Simulation summary

formula & symmetry & case & functional & remark & result & observed \\
\hline
GaInZn$_4$O$_7$ & P6$_3$/mmc & -1.2% isotropic strain within the (11$\bar{2}$0) plane & PBEsol & doubtful & average ε$_∞$ 4.759; zero-frequency electronic refractive index (directional average) 2.181 & - \\
Cr$_7$Ge & Pm$\bar{3}$ & - & HSE06 & - & density of electronic states g(E) within roughly 0.2 eV on either side of the Fermi level 0.436 states/eV per atom & - \\
Pb$_4$HgS$_5$ & R$\bar{3}$m & - & r2SCAN & - & mass per unit volume 7.773 g/cm³; mean NN distance 2.926 angstrom; cell length a 4.172 angstrom; lattice constant c 50.59 angstrom; average nearest-neighbor distance at the 6-coordinate Hg site 2.821 angstrom & - \\
AlInPSb & R3m & [1$\bar{1}$00] axis strained uniaxially by +1.2% & MACE-MPA-0 (machine-learned potential) & - & lowest zone-centre optic mode frequency (negative when imaginary) 31.95 cm-1 & - \\
pyrite-type magnesium peroxide & - & -1% isotropic strain within the (001) plane & HSE06 & - & calculated lowest direct bandgap 6.325 eV & MgO2 (Pa-3): optical gap = 4.41 eV (nanostructure, UV-Vis absorption) \\
Ga$_5$N$_3$P$_2$ & R$\bar{3}$m & - & AM05 & - & density of electronic states g(E) within roughly 0.2 eV on either side of the Fermi level 0.225 states/eV per atom & - \\
NiCo$_2$Mo$_3$ & P$\bar{6}$m2 & same cell size and shape as Mo$_3$Ru$_2$Ni & HSE06 & - & calculated electronic band gap 0.0 eV & - \\
CuZn$_2$Au$_3$Ni$_6$ & C2/m & - & rev-vdW-DF2 & doubtful: it includes the strain energy of another functional's geometry & ΔH$_{mix}$ relative to Ni$_2$AuZn (P4/mmm) and Ni$_2$AuCu (P4/mmm) 6.524 meV per atom & - \\
BaLaPd2P2 & P-3m1 & at 1.5 GPa & HSE06 & - & lowest zone-centre optic mode frequency (negative when imaginary) 70.99 cm-1 & - \\
Cd$_2$ZnMgS$_3$Se & Cm & - & LDA & doubtful: it includes the strain energy of another functional's geometry & ΔH$_{mix}$ relative to MgCd$_3$S$_3$Se (Cm) and MgZn$_3$S$_3$Se (Cm) 0.388 meV per atom & - \\
HgZn3SeTe3 & Pmm2 & - & TASK & - & average electron effective mass 0.12 mₑ & - \\
WMo$_3$O$_{12}$ & Cm & at a pressure of 4 GPa & r2SCAN & - & lowest zone-centre optic mode frequency (negative when imaginary) -100.4 cm-1; average ε$_∞$ 5.320; zero-frequency electronic refractive index (directional average) 2.307 & - \\
InCu$_2$Sb$_2$ & P$\bar{3}$m1 & - & HSE06 & - & formation energy 0.0 eV atom⁻¹ & - \\
BeB$_2$C$_2$ & Pnnm & - & HSE06 & - & calculated electronic band gap 2.2 eV & - \\
Bi$_2$PtNi & P$\bar{3}$m1 & - & r2SCAN & - & cell length a 4.282 angstrom; lattice constant c 5.327 angstrom; mass per unit volume 13.19 g/cm³; mean NN distance 2.718 angstrom & - \\
C$_4$S$_6$ & P2$_1$/c & - & GW (G0W0@HSE06) & - & calculated lowest direct bandgap 3.184 eV & - \\